Simulation summary

Compound & Space group & Case & experiment & Functional & Remark & Result \\
\hline
α-cristobalite O2Si & P4_12_12, no. 92 & (100) slab, 10.1-Å-thick slab & O2Si (amorphous): ionisation energy = 9.4 eV & PBEsol & - & ionization energy 7.79 eV \\
Ta2O5 (tantalum oxide) & Pmmn, no. 59 & (010) slab, 13.1-Å-thick slab & Ta2O5 (phase not stated): electron affinity = 3.3 eV & revPBE & - & CBM depth below vacuum 4.59 eV \\
Ta2C (tantalum carbide) & - & (10-10)-cut slab, film thickness ~8 Å & - & r2SCAN & - & density of states within about 0.2 eV of the Fermi energy 0.720 states/eV per atom \\
ordered SnS1.25Te0.25Se0.5 & Cm, no. 8 & - & - & HSE06@PBE & - & theoretical bandgap 0.52 eV \\
AgTlSn2P4 (silver thallium tin phosphide) & C2, no. 5 & - & - & PBEsol & - & average volume per atom 24.9 Å^3/atom \\
MoRu & Pm-3m & (110) surface, 11.0 Å film & - & PBE & doubtful: the cells may differ in a second way, such as a distortion that only some of them made, so their differences needn't come from the stated change & average nearest-neighbor distance ⟨d_NN⟩ 2.652 Å; slab thickness d between the centres of the outermost atoms 9.606 Å; shortest nearest-neighbor distance 2.529 Å \\
ordered Mg0.25Cd0.25Zn0.5S & Pm, no. 6 & neutral Mg-on-Zn antisite (MgZn) (site 1 of 2), 32 atoms/cell & - & PBE & - & average outward relaxation of the first-neighbor shell around the defect 0.073 Å; maximum host-atom displacement Δr_max 0.081 Å \\
GeBi2Sb2Te7 & P3m1 & - & - & LDA & - & theoretical max. energy gap near E_F 0.204 eV; theoretical energy gap between occupied and unoccupied states 0.204 eV \\
BAs & - & (110) film, about 14 Å thick, with N for the outermost As & - & r2SCAN & - & CBM depth below vacuum 4.55 eV \\
HfO4Si & F-43m, no. 216 & Ga substituting for Si (GaSi), 1 out of 4 & - & PBE & - & a-axis lattice constant 8.362 Å; average of the 4 shortest interatomic distances from the doping site 1.828 Å; relative change in volume per atom 4.329 % \\
SnSiS2Se2 & C2 & - & - & PBEsol & - & a-axis lattice constant 8.147 Å; b-axis lattice constant 9.465 Å; c-axis length 5.687 Å; crystallographic density D_x 3.868 g/cm³; average nearest-neighbor distance ⟨d_NN⟩ 2.233 Å; mean Si–neighbor distance (4 nearest neighbors) 2.206 Å \\
α-AlH3 & - & (11-20) slab, 4.5-Å-thick slab & - & PBEsol+D3(BJ) & - & ionization energy 6.29 eV \\
GaAl4Sb5 & Imm2 & neutral Sb interstitial, 30-atom cell, from the pure elements & - & RPBE & doubtful: it includes the strain energy of another functional's geometry & defect formation energy 3.66 eV \\
CN2Ti3 & P-3m1, no. 164 & (10-10) slab, 5.2-Å-thick slab & - & PBEsol & doubtful: it includes the strain energy of another functional's geometry & surface energy σ 3.46 J/m² \\
ordered Sc0.5Al0.5N & Cm, no. 8 & - & - & mBJ & - & theoretical bandgap 3.86 eV \\
ordered Mg0.6Zn0.4O & I4/mmm, no. 139 & - & - & r2SCAN & - & a-axis lattice constant 2.992 Å; c-axis length 21.16 Å \\
2H-S2Sn & P-3m1, no. 164 & - & band gap = 2.2 eV (2H, indirect) & PBE & - & theoretical max. energy gap near E_F 1.230 eV; theoretical energy gap between occupied and unoccupied states 1.230 eV \\
AlLaO6ScY & I-4, no. 82 & - & - & PBEsol & - & hole eff. mass (directional harmonic avg.) 1.105 m_e \\
ordered In0.4Al0.6Sb & R3m, no. 160 & (11-20) slab, 6.8-Å-thick slab & - & PBE & - & ionization energy 4.80 eV \\
PtNiGe2 (platinum nickel germanide) & P2_1/m, no. 11 & - & - & PBE & - & average volume per atom 15.4 Å^3/atom \\
ordered HgS0.5Se0.5 & P3m1, no. 156 & (11-20) slab, 10.6-Å-thick slab & - & r2SCAN & - & surface energy σ 0.19 J/m² \\
GeSi5Ti2W & C2, no. 5 & - & - & r2SCAN & - & average volume per atom 14.0 Å^3/atom \\
ordered Hf0.25Zr0.75N & P-6m2, no. 187 & - & - & PET-OMAD-S (machine-learned potential) & - & compression modulus 230 GPa \\
LiCr3O8 (lithium chromium oxide) & Pnnm, no. 58 & Mg substituting for Li (MgLi), 1 out of 4 & - & r2SCAN & not the ground state; doubtful & substitutional energy -1.45 eV \\
Sb2SeTe2 & R3m, no. 160 & freestanding sheet, layer number N = 1 & bulk Sb2SeTe2 (R-3m): band gap = 0.34 eV (296 K, optical transmission) & PBE+D3(BJ) & - & theoretical bandgap 0.86 eV \\
Zn-Sn-Bi compound ZnSnBi2 & R3m, no. 160 & (11-20) slab, 4.6-Å-thick slab & - & PBE+D3(BJ) & - & theoretical bandgap 0.38 eV \\
Mo-Al compound MoAl2 & P4/mmm, no. 123 & neutral Mo monovacancy (VMo), Al-rich limit, 36-atom supercell & - & PBE & - & defect formation energy 1.72 eV \\
NbWS4 (niobium tungsten sulfide) & Cm, no. 8 & - & - & optB86b-vdW & doubtful: it includes the strain energy of another functional's geometry & E_form -1.11 eV atom⁻¹ \\
AsTe & P6_3/mmc, no. 194 & - & - & PBEsol & - & a-axis lattice constant 3.904 Å; c-axis length 7.561 Å; crystallographic density D_x 6.741 g/cm³; average nearest-neighbor distance ⟨d_NN⟩ 2.941 Å; mean As–neighbor distance (6 nearest neighbors) 2.941 Å \\
Cs4As3Cl3 & Cm & - & - & PBEsol & doubtful & hole eff. mass (directional harmonic avg.) 5.842 m_e \\
Al2InGaO6 & R3 & - & - & PBEsol & - & average volume per atom 9.7 Å^3/atom \\
B27 SiTi & - & neutral Ti monovacancy (VTi), 32 atoms/cell & - & PBE & - & density of states within about 0.4 eV of the Fermi energy 0.480 states/eV per atom \\